According to r2SCAN0, Na2MgH4 [I4/mmm] has a calculated VBM–CBM gap of 5.6 eV. According to PBEsol, Ag3PtCu2Al10 [Amm2] has a density of states within about 0.4 eV of the Fermi energy of 0.370 states/eV per atom. According to rev-vdW-DF2, VSn₂S₄Te₂ [Cm] has an enthalpy of formation of -0.5 eV atom⁻¹. At the PBE0@PBE level, CaCd2P2 [P-3m1] shows a calculated VBM–CBM gap of 2.3 eV. Measurements on CaCd2P2 (P-3m1) find a band gap of 1.58 eV (powder, photoluminescence). According to BEEF-vdW, Ru2Al3 [I4/mmm] has a density of states within about 0.2 eV of the Fermi energy of 0.262 states/eV per atom. At the SevenNet-l3i5 (machine-learned potential) level, AuIrBa₂ [R3m] ((0001) biaxial strain, ε∥ = +2.4%, ε⊥ = 0) shows an elastic strain energy of 14.57 meV per atom and an average of the two in-plane principal stresses (tension taken as positive) of 2.277 GPa. At the HSE06 level, AlPS₂ [P2/c] shows a calculated VBM–CBM gap of 0.0 eV. According to PBEsol, Ir₂SbAsS₂ [P2₁] (+2.25% shear, axes [100] and [010]) has an effective mass of electrons of 0.60 m0. According to HSE06+D3, Mg2Al2Se5 [P-3m1] (+4.5% shear strain between [1-100] and [0001]) has a ⟨dNN⟩ of 2.449 Å, a minimum first-shell coordination distance d_min of Al of 2.280 Å and a longest Al bond length in the first coordination shell of 2.464 Å. According to AM05, PdIr₃Sc₄ [Cmmm] (remark: doubtful: it includes the strain energy of another functional's geometry) has an enthalpy of formation of -0.9 eV atom⁻¹. At the GW (G0W0 from r2SCAN) level, HgCdMg₄S₆ [P1] (fixed Mg₄CdHgSe₆ cell) shows a calculated smallest direct gap of 3.045 eV. According to LDA (VWN), MgCaPF [P4/nmm] (remark: doubtful) has a directional harmonic mean hole mass ⟨1/mh*⟩⁻¹ of 0.663 m0. According to r2SCAN, Ni₂Co₃Ba [P6/mmm] (fixed BaRh₃Ni₂ cell) has a density of states within about 0.2 eV of the Fermi energy of 0.937 states/eV per atom, a spin polarization near EF of -73.69 % and a maximum local spin moment of 1.993 Bohr magnetons. According to PBEsol, PbIr [Cmcm] has a ΘD (elastic) of 214.5 K. According to SCAN+rVV10, Fe₂Te [C2/m] has a magnetic moment of 1.8 μB/atom. According to HSE06, ScInLi₂SSe₃ [P1] (fixed Li₂InAlSSe₃ cell) has a calculated smallest direct gap of 3.735 eV. According to r2SCAN, ZrTlAg₃S₄ [P4̄3m] (+1% isotropic strain within the (001) plane) has a volume per atom of 28 Å^3/atom. According to PBEsol0, RbLiGeF6 [P312] (+3% biaxial strain in the (11-20) plane) has a calculated smallest direct gap of 9.287 eV and a 50th-percentile optical transition energy of 19.29 eV. According to PBEsol, Fe₅Hf [F4̄3m] (+2% isotropic strain within the (001) plane) has a volumetric mass density of 9.953 g/cm^3, a ⟨dNN⟩ of 2.480 Å, a minimum first-shell coordination distance d_min of Hf of 2.751 Å, a longest Hf bond length in the first coordination shell of 2.917 Å and a perpendicular strain ε⊥ along the (001) normal of -1.860 %. According to PET-OMat-S (machine-learned potential), NbTaAgSb₃ [I2₁2₁2₁] has an enthalpy of formation of 0.0 eV atom⁻¹. According to PBEsol, Ir₂Mo₅Ti [P4̄m2] (+4.5% strain along [100], no Poisson relaxation) has a density of states within about 0.2 eV of the Fermi energy of 1.097 states/eV per atom, an elastic strain energy of 43.58 meV per atom and a uniaxial tensile stress (negative in compression) of 19.67 GPa. According to HSEsol, URuB4 [Cmmm] (+3% uniaxial strain along [001]) has a calculated VBM–CBM gap of 0.0 eV. According to PBEsol, KAlTe2 [P42/m] has a volume per atom of 47 Å^3/atom. According to PBEsol, 15R-ZnS [R3m] has a volume per atom of 19 Å^3/atom. In the lab, it shows a volume of 19.85 Å³/atom (15-layer polytype, diffraction). According to r2SCAN, ThCu2As2 [P-3m1] has a volume per atom of 20 Å^3/atom. According to LDA, Mo₆CrNb [P4/mmm] has a density of states within about 0.2 eV of the Fermi energy of 0.609 states/eV per atom. According to PBEsol, ordered MgS₀.₂Te₀.₈ [Imm2] has an incompressibility of 39 GPa. According to AM05, SnY₄Te₄ [C2/m] (remark: doubtful: it includes the strain energy of another functional's geometry) has an enthalpy of formation of -1.3 eV atom⁻¹. According to r2SCAN, Sn₂YLaSb₂O₁₂ [P31m] ((0001) biaxial strain, ε∥ = +2.25%, ε⊥ = 0) has a calculated smallest direct gap of 2.440 eV. At the PBEsol level, In2GaAlP4 [R3m] (+1.6% biaxial strain in the (0001) plane) shows an effective mass of electrons of 0.11 m0. According to MS2, magnesium dicarbide (MgC₂) [P4₂/mnm] has a 50th-percentile optical transition energy of 6.945 eV. According to HSE06, V₄N [Pm3̄m] has a calculated VBM–CBM gap of 0.0 eV.